Calculated properties

## Na2Ti6O13 (C2/m)
revTPSS results
calculated band gap: 3.16 eV
expt.: band gap 3.5 eV (powder)

## α-Sm (R-3m)
HSE06+D3 results
remark: in its own antiferromagnetic order; 4f moments left out
magnetic moment: 0.00 μB per atom

## orthorhombic I
rev-vdW-DF2 results
volume: 40.2 Å³ per atom
expt.: volume 41.15 Å³/atom (100 K, diffraction)

## perovskite KCuF3 (I4/mcm)
r2SCAN+D3 results
lattice constant a: 5.789 Å
lattice constant c: 7.796 Å
expt.: a = 5.857, c = 7.849 Å

## stibnite Sb2S3
HSEsol results
isotropic shear modulus: 17.1 GPa
isotropic Young's modulus: 42.0 GPa
isotropic Poisson's ratio: 0.231
elastic constant C11: 26.4 GPa
elastic constant C12: 13.9 GPa
elastic constant C13: 10.1 GPa

## titanium chloride TiCl4 (#14)
vdW-DF2 results
volume: 31.1 Å³ per atom
expt.: volume 29.62 Å³/atom (150 K, diffraction)

## marshite (CuI)
PET-MAD, harmonic, on a structure that the potential relaxed and DFT didn't results
TO phonon at Γ: 135 cm⁻¹
expt.: zone-centre TO phonon 16.5 meV

## Ni-Ti-Sn compound Ni2TiSn (#225)
DFT (PBE) results
magnetic moment: 0.00 μB per atom

## KSi2P3 (#15)
r2SCANh results
volume: 22.6 Å³ per atom
expt.: volume 22.44 Å³/atom (296 K, diffraction)

## Na2MgC2O6 (#148)
HSE06+D3 results
elastic constant C33: 111 GPa
elastic constant C44: 26.1 GPa
elastic constant C66: 71.2 GPa

## neodymium zirconium oxide Nd2Zr2O7 (#227)
DFT (r2SCAN) results
volume: 13.9 Å³ per atom
expt.: volume 13.86 Å³/atom (diffraction)

## NaV2O4 (C2/c)
rVV10 results
calculated band gap: 0.00 eV

## barium gadolinium indium selenide Ba2GdInSe5 (#36)
DFT (r2SCAN) results
calculated band gap: 1.60 eV
expt.: band gap 2.24 eV (diffuse reflectance)

## bcc Fe (#229)
r2SCAN+rVV10 results
bulk modulus: 182 GPa
expt.: bulk modulus 167 GPa (298 K)

## PrScO3 (Pnma)
revPBE results
lattice constant a: 5.883 Å
lattice constant b: 8.172 Å
lattice constant c: 5.675 Å
expt.: a = 5.78, b = 8.025, c = 5.608 Å (298 K, diffraction, on the paper's own axes)

## CdSb-type ZnAs
DFT (LDA) results
lattice constant a: 5.572 Å
lattice constant b: 7.114 Å
lattice constant c: 7.425 Å
expt.: a = 5.673, b = 7.275, c = 7.557 Å (300 K, diffraction, on the paper's own axes)

## monoclinic Cu2GeS3 (Cc)
BEEF-vdW results
elastic constant C33: 112 GPa
elastic constant C44: 26.1 GPa
elastic constant C66: 35.7 GPa

## tenorite (CuO)
r2SCAN+U results
volume: 10.6 Å³ per atom
expt.: volume 10.13 Å³/atom (diffraction)

## Tl2Hg3Te4 (C2/c)
DFT (PBEsol) results
lattice constant a: 12.609 Å
lattice constant b: 7.433 Å
lattice constant c: 13.594 Å
cell angle β: 118.34 degrees

## type-I clathrate Cu3Ba4Ge20
r2SCANh results
volume: 22.5 Å³ per atom
expt.: volume 22.53 Å³/atom (diffraction)

## smithsonite (ZnCO3) (#167)
SCAN results
isotropic shear modulus: 59.3 GPa
isotropic Young's modulus: 156 GPa
isotropic Poisson's ratio: 0.312
elastic constant C11: 267 GPa
elastic constant C12: 118 GPa
elastic constant C13: 85.9 GPa

## iron oxide FeO (#225)
r2SCAN+U results
formation energy: -1.42 eV per atom
expt.: formation enthalpy -272 kJ/mol (wüstite, 298.15 K, actual composition about Fe0.95O)

## orthopyroxene-type MnGeO3
PBE+D3 results
remark: D3 may have made this false
longitudinal speed of sound: 5.56 km/s
transverse speed of sound: 2.85 km/s
Debye temperature: 411 K
expt.: Debye temperature 230 K (orthopyroxene (enstatite type), calorimetric, from heat capacity between 15.6 and 29 K); MnGeO3 (ilmenite structure, R-3): longitudinal speed of sound 6.96 km/s (polycrystal), transverse speed of sound 3.61 km/s (polycrystal)

## europium fluoride EuF3 (#62)
B3LYP results
magnetic moment: 1.50 μB per atom

## Lu-Au compound LuAu2 (#139)
DFT (PBE) results
volume: 20.3 Å³ per atom

## hcp Zr
RPBE results
isotropic shear modulus: 36.3 GPa
isotropic Young's modulus: 95.9 GPa
isotropic Poisson's ratio: 0.321
elastic constant C11: 142 GPa
elastic constant C12: 59.0 GPa
elastic constant C13: 61.3 GPa
expt.: shear modulus 36 GPa (polycrystal, 298 K, arc-melted sponge Zr, dynamic), Young's modulus 94 GPa (commercially pure), Poisson's ratio 0.35 (α (hcp), 298 K), C11 144 GPa (experimental value quoted from Landolt-Börnstein), C12 72.5 GPa (α, single crystal), C13 65.3 GPa (single crystal, ultrasonic)

## beta-RuP4
HSEsol results
formation energy: -0.66 eV per atom

## Heusler MnRh2Ge (#225)
revPBE results
remark: in its own antiferromagnetic order
magnetic moment: 0.00 μB per atom
expt.: saturation moment per atom 1.155 μB (saturation magnetisation)

## vacancy-ordered double perovskite Rb2SnBr6 (Fm-3m)
DFT (r2SCAN) results
formation energy: -1.40 eV per atom

## hauerite (MnS2)
revPBE+D3 results
remark: D3 may have made this false
calculated band gap: 0.00 eV
expt.: band gap 2.0 eV (approximate value quoted from Zhou et al.)

## lithium calcium aluminum fluoride LiCaAlF6 (#163)
AM05 results
elastic constant C33: 104 GPa
elastic constant C44: 47.5 GPa
elastic constant C66: 36.9 GPa

## rubidium indium sulfide RbInS2 (#15)
DFT (LDA) results
volume: 27.9 Å³ per atom
expt.: volume 29.33 Å³/atom (diffraction)